Computed values

- Ba₂NiPdO₅ in C2/m, #12: r²SCAN+U site magnetic moment (max.) 0.84 μB, saturation magnetisation μ_0M_s 0.00 T, FM stabilisation energy against the most favourable competing order -34 meV per magnetic atom
- Sr2Y2CP2 in C2/m: r2SCAN average volume per atom 28.4 Å³/atom
- willemite-II trisilicon tetranitride: HSE06 calculated E_g (direct) 5.71 eV [experimental value: Si3N4 (cubic spinel, Fd-3m): band gap = 4.8 eV (powder, soft X-ray absorption and emission spectroscopy)]
- CoBSe₃ in C2/m, #12: r²SCAN+rVV10 average volume per atom 16.4 Å³/atom
- KLaRuH₆ in F4̄3m, #216: r2SCAN shear modulus G 28 GPa, tensile modulus 73 GPa
- Li₆Sb₂O₇ in P1, #1: r2SCAN bulk modulus B_0 68 GPa
- L10 CoPd: r2SCAN site magnetic moment (max.) 2.17 μB, saturation magnetisation μ_0M_s 1.06 T, unsigned degree of spin polarisation at E_F 64 %, FM stabilisation energy against the most favourable competing order 72 meV per magnetic atom [experimental value: CoPd (Fm-3m): saturation moment per atom = 1.16 μB (extrapolated to 0 K and infinite field, magnetic induction); CoPd (phase not stated): ordered moment = 2 μB (for Co, neutron diffraction)]
- CoPdSn in P4/nmm, #129, spin-paired calculation: r2SCAN ρ_calc 9.90 g/cm³, atomisation energy per atom 4.00 eV/atom, DOS(E_F) 1.093 per eV per atom
- TiIn₂Ge in P2₁/c, #14: r2SCAN formation energy per atom -0.30 eV/atom
- Fe₂O(PO₄) in P4₁22, #91: r²SCAN+U magnetization M 0.00 μB per atom
- CuAl3O5 in P-1: r2SCAN formation energy per atom -2.82 eV/atom
- CaCu3SnTc3O12 in R-3, transition: Curie: HSE06 fit to orders Weiss temperature θ from exchange constants fitted to HSE06 spin-configuration energies -569 K
- Cs₅Ni₂Fe₃O₁₀ in Cc, #9: r²SCAN+U bulk modulus B_0 58 GPa
- CsVF₅ in Pnma, #62: r²SCAN+U ρ_calc 3.80 g/cm³, energy above the convex hull of competing phases -39 meV per atom
- NbAl₁₂ in Im3̄, #204: r2SCAN shear modulus G 27 GPa, tensile modulus 74 GPa
- SrTa3O4 in Pbcm: r2SCAN average volume per atom 14.1 Å³/atom